Calculated properties

We ran r2SCAN on monoclinic ZnAl₂SiO₆ (C2/c) and found that its shear modulus is 27.8 GPa, its Young's modulus is 71.6 GPa, its Poisson ratio is 0.29, its density is 2.78 g/cm³, its hydrostatic bulk modulus is 39.6 GPa and its universal anisotropy index is 4.5.
When tetragonal NiRuAl₂ (P4/mmm) is calculated with r2SCAN, the volume is 12 Å³ per atom.
We ran r2SCAN+U shifted to the HSE06 gap on monoclinic Ni₁₇O₄(AsO₆)₂(AsO₄)₄ (P2/m) and found that its onset of direct absorption at 1 per μm is 4.57 eV, its calculated onset above band gap is 0.79 eV, its onset of direct absorption at 10 per μm is 5.09 eV, its direct absorption at 589 nm is 0.00 per μm and its efficiency of an ideal solar cell 0.5 μm thick by direct absorption is 0.0 %.
When tetragonal Lu₂Au₂Sn (P4₂/mnm) is calculated with r2SCAN, the states at Fermi level with spin-orbit coupling is 0.26 per eV per atom.
We ran r2SCAN on orthorhombic Ba₄Ag₃Al (Pmm2) and found that its unscreened plasma energy of free electrons is 2.57 eV, its least unscreened plasma energy over polarisations is 1.36 eV, its lowest plasmon is 7.98 eV, its plasmonic quality −ε1/ε2 at 633 nm is 0.69, its sunlight absorbed by an opaque piece is 43 % and its daylight through a 10 nm film is 49 %.
We ran r2SCAN on FeRhSb4 (P-1) and found that its sizes of spin moments (with spin-orbit coupling, Fe) is 1.90 μB.
When Cs3ZnMn2Cl9 (R3m) is calculated with HSE06, the calculated band gap is 4.6 eV.
We ran r2SCAN on scheelite-type sodium perrhenate and found that its quadrupole coupling size (Re) is 309 MHz, its highest NQR line (Re) is 92.6 MHz, its field gradient Vzz (O) is 3.30 ×10²¹ V/m², its field gradient's asymmetry (O) is 0.29, its quadrupole coupling size (O) is 2.04 MHz and its highest NQR line (O) is 0.603 MHz. Experimentally, it has a quadrupole coupling of 284.54 MHz (for Re, for ¹⁸⁷Re, at 291.8 K, by nuclear quadrupole resonance, on a powder).
When triclinic Na₂CrTi₂Se₆ (P-1) is calculated with r2SCAN, the mean Bader charge (Na) is 0.86 e, the mean Bader charge (Cr) is 1.27 e, the mean Bader charge (Ti) is 1.70 e and the mean Bader charge (Se) is -1.06 e.
We ran r2SCAN+rVV10 shifted to the HSE06 gap on ZrNAt (Pmmn) and found that its refractive index at long wavelengths is 2.58, its electronic permittivity is 6.65, its refractive index at 589 nm is 2.77, its birefringence at long wavelengths is 0.317, its birefringence at 589 nm is 0.499 and its onset of direct absorption at 1 per μm is 2.06 eV.
When rhombohedral PuI₂F (R3m) is calculated with r2SCAN+rVV10, the mean Bader basin volume (Pu) is 19.7 Å³, the mean Bader basin volume (I) is 43.7 Å³ and the mean Bader basin volume (F) is 11.6 Å³.
We ran r2SCAN on cubic YCu₆O₈Br (Fm-3m) and found that its mean Bader basin volume (Y) is 11.2 Å³, its mean Bader basin volume (Cu) is 10.4 Å³, its mean Bader basin volume (Br) is 31.3 Å³ and its mean Bader basin volume (O) is 11.2 Å³.
When monoclinic RbHf₂Cl₉ (P2/c) is calculated with r2SCAN+rVV10, the electrons per atom (filled shells, Rb 4p) is 6.0, the band centre from the valence band top (filled shells, Rb 4p) is -8.55 eV, the electrons per atom (filled shells, Hf 5d) is 2.4, the electrons per atom (filled shells, Cl 3p) is 5.4 and the band centre from the valence band top (filled shells, Cl 3p) is -1.44 eV.
When Ca2PdAu3 (Pmm2) is calculated with r2SCAN, the absorption of a small sphere in water (400 to 700 nm) is 20 μm²/μm³ and the absorption of a small sphere in water (700 to 1350 nm) is 9.9 μm²/μm³.
When NbMnAl2 (P4/mmm) is calculated with r2SCAN, the magnetic moment is 0.8 μB per atom.
We ran r2SCAN+SOC on monoclinic Zn(NO₃)₂·2H₂O (P2₁/c) and found that its valence spin splitting is 0.00 meV, its valence spin splitting coefficient α is 0.00 eV Å, its conduction spin splitting is 0.00 meV and its conduction spin splitting coefficient α is 0.00 eV Å.
We ran r2SCAN+rVV10 shifted to the HSE06 gap on monoclinic Ba₃As₁₄ (P2₁/c) and found that its refractive index at long wavelengths is 3.23, its electronic permittivity is 10.5, its refractive index at 589 nm is 4.12, its birefringence at long wavelengths is 0.161, its birefringence at 589 nm is 0.182 and its onset of direct absorption at 1 per μm is 1.84 eV.
When monoclinic C₈H₁₆O₅Sn (C2/c) is calculated with r2SCAN+rVV10, the nearest neighbours (H–O) is 0.98 Å, the nearest neighbours (H–C) is 1.09 Å, the nearest neighbours (C–O) is 1.25 Å and the nearest neighbours (Sn–C) is 2.14 Å.
When monoclinic NaMnFeS₃ (P2₁/m) is calculated with r2SCAN, the electrons per atom (filled shells, Mn 3d) is 5.3, the band centre from the Fermi level (filled shells, Mn 3d) is -3.30 eV, the electrons per atom (filled shells, Fe 3d) is 6.3, the band centre from the Fermi level (filled shells, Fe 3d) is -3.96 eV, the electrons per atom (filled shells, S 3p) is 4.9 and the band centre from the Fermi level (filled shells, S 3p) is -3.49 eV.
When orthorhombic BaCu₂Al₅ (Immm) is calculated with r2SCAN, the mean Bader charge (Ba) is 1.13 e, the mean Bader charge (Cu) is -2.59 e and the mean Bader charge (Al) is 0.81 e.
When tetragonal Ru₂ZnGa₂ (P4/mbm) is calculated with r2SCAN, the states at the Fermi level per eV per atom of its element (Ru 4d) is 0.24, the states at the Fermi level per eV per atom of its element (Zn 3d) is 0.007, the states at the Fermi level per eV per atom of its element (Ga 4s) is 0.002 and the states at the Fermi level per eV per atom of its element (Ga 4p) is 0.030.
When LiEuTiO4 (Pbcm) is calculated with r2SCAN, the electrons per atom (filled shells, O 2p) is 4.9 and the band centre from the valence band top (filled shells, O 2p) is -2.78 eV.
We ran r2SCAN+rVV10 shifted to the HSE06 gap on orthorhombic MgHfSe₃ (Cmc2₁) and found that its refractive index at long wavelengths is 2.72, its electronic permittivity is 7.39, its refractive index at 589 nm is 3.08, its birefringence at long wavelengths is 0.219, its birefringence at 589 nm is 0.410 and its onset of direct absorption at 1 per μm is 2.23 eV.
When Ba4Sb2O (P21/m) is calculated with r2SCAN+rVV10, the gap slope with pressure is -21.1 meV/GPa, the calculated gap slope with log volume is 0.46 eV and the hydrostatic bulk modulus is 21.7 GPa.
We ran r2SCAN on Pd2CuAu4 (C2/m) and found that its colour CIELAB (L*) is 80, its colour CIELAB (a*) is 1, its colour CIELAB (b*) is 6 and its colour CIELAB (C*) is 6.
We ran r2SCAN shifted to the HSE06 gap on NbAsO4 (Pna21) and found that its onset of direct absorption at 1 per μm is 4.26 eV, its calculated onset above band gap is 0.09 eV, its onset of direct absorption at 10 per μm is 4.38 eV, its direct absorption at 589 nm is 0.00 per μm and its efficiency of an ideal solar cell 0.5 μm thick by direct absorption is 0.0 %.
When orthorhombic Ca₂NiAs₂ (Cmc2₁) is calculated with r2SCAN, the plasma frequency is 2.47 eV, the rms Fermi velocity is 3.39 ×10⁵ m/s, the resistivity times mean free path is 30.2 ×10⁻¹⁶ Ω m², the lowest plasma frequency is 0.41 eV, the highest plasma frequency is 4.08 eV and the resistivity times mean free path along best axis is 11.4 ×10⁻¹⁶ Ω m².
When Fe2PdAu (P4/mmm) is calculated with r2SCAN, the mean Bader charge (Fe) is 0.61 e, the mean Bader charge (Pd) is -0.44 e and the mean Bader charge (Au) is -0.77 e.
We ran r2SCAN on tetragonal CaPd₁₂Bi₃ (P4/mmm) and found that its elastic constant (C11) is 184 GPa, its elastic constant (C12) is 105 GPa, its elastic constant (C13) is 111 GPa, its elastic constant (C33) is 173 GPa, its elastic constant (C44) is 53.5 GPa and its elastic constant (C66) is 44.5 GPa.
We ran r2SCAN+rVV10 shifted to the HSE06 gap on orthorhombic CsRbAu₂O₂ (Amm2) and found that its refractive index at long wavelengths is 1.97, its electronic permittivity is 3.89, its refractive index at 589 nm is 2.11, its birefringence at long wavelengths is 0.412, its birefringence at 589 nm is 0.639 and its onset of direct absorption at 1 per μm is 2.52 eV.
We ran r2SCAN on tetragonal Sr₂AgSn (P4/mmm) and found that its resistivity times mean free path along worst axis is 37.6 ×10⁻¹⁶ Ω m².
We ran r2SCAN on ZrNiC (P-62m) and found that its resistivity times mean free path along worst axis is 65.2 ×10⁻¹⁶ Ω m².